Zn2GaBiO6 in R3 was studied in AM05, where its V/N equals 11.1 A^3/atom.
Within LDA, Nb8Hf in I4/mmm is found to have a V/N of 17.5 A^3/atom.
Within optB88-vdW, monoclinic SnSSe in Cc is found to have a V/N of 29.2 A^3/atom.
zinc-blende magnesium selenide in F-43m was studied in SOGGA, where its V/N equals 26.0 A^3/atom.
monoclinic SnSe₂ (stannic selenide) in P2₁ was studied in SevenNet-0 (machine-learned potential), where its V/N equals 35.3 A^3/atom. Experimentally, SnSe2 (P-3m1) has a volume of 25.64 Å³/atom (diffraction).
ilmenite-type zinc tin trioxide in R-3 was studied in r²SCAN, where its V/N equals 11.4 A^3/atom.
trigonal Zn₃SSe₂ in P3m1 was studied in r2SCAN+D3(BJ)-ATM, where its V/N equals 21.4 A^3/atom.
Within r²SCAN, orthorhombic intermetallic Y₂Ni₂In in Immm is found to have a V/N of 19.9 A^3/atom.